## ordered In0.5Ga0.5N(11-20) in R-3m, rhombohedral, film thickness 6.3 Å
r2SCAN results
vacuum work function: 4.76 eV

## intermetallic Ag3Cu3Sn2 in Pmm2, orthorhombic
PBEsol results
heat of formation: 0.03 eV per atom

## ilmenite-type lithium niobate(0001), film thickness 9.2 Å
vdW-DF results
ionization energy: 6.80 eV

## magnesium zinc cadmium oxide (Mg6ZnCdO8) in Cm, monoclinic
PW91 results
volume per atom: 12.9 Å3/atom

## intermetallic Li2PdIn in F-43m, cubic, gallium incorporated on the indium sublattice, 1 in every 8 substituted
PW91 results
mean density of states in a window of roughly ±0.4 eV centred on EF: 0.372 states/eV per atom

## BST50 (BaSrTi2O6) in R3m, rhombohedral, phosphorus incorporated on the oxygen sublattice (5-fold site), 1 in every 18 substituted
PBEsol results
remark: doubtful
net magnetic moment of the simulation cell (spin only): 0.200 μ_B
highest spin moment of any atom: 0.069 μ_B

## MgZnO2 in P3m1, (11-20) surface, 9.9 Å film
PBE results
ionization energy: 5.76 eV

## beryllium zinc selenide (BeZnSe2) in I-42d, tetragonal, (110) face, film thickness 3.9 Å
HSE06@PBE results
electron affinity (EA): 2.77 eV

## GeSiO4 in I41/amd
r2SCAN results
theoretical band gap: 3.11 eV

## ordered Mg0.5Zn0.5Te in R3m, rhombohedral, neutral zinc monovacancy (site 1 of 2), supercell of 32 atoms
PBE+D3(BJ) results
remark: doubtful: the moment doesn't fit the electron count, so bands are partly filled on this k-mesh
net magnetic moment of the simulation cell (spin only): 1.468 μ_B
highest spin moment of any atom: 0.195 μ_B

## rhombohedral aluminum fluoride, silicon incorporated on the aluminum sublattice, 1 in every 8 substituted
PBEsol results
net magnetic moment of the simulation cell (spin only): 1 μ_B
highest spin moment of any atom: 0.397 μ_B

## α-potassium bifluoride
PBE results
theoretical band gap: 7.28 eV

## ordered Cd0.5Zn0.5O(11-20) in P3m1, trigonal, film thickness 5.2 Å
PBE+D3(BJ) results
ionization energy: 5.82 eV

## InSb2S4Cl in C2/m, monoclinic
PBE+D3(BJ) results
volume per atom: 23.7 Å3/atom
lab value: volume 24.32 Å³/atom (293 K, diffraction)

## intermetallic MnZn3(0001) in P63/mmc, hexagonal, film thickness 4.3 Å
vdW-DF results
vacuum work function: 3.91 eV

## scandium indium aluminum nitride (ScInAl2N4) in R-3m, rhombohedral, (11-20) face, film thickness 4.6 Å
PET-MAD-S 1.6+D3(BJ) (machine-learned potential) results
surface formation energy: 3.08 J/m2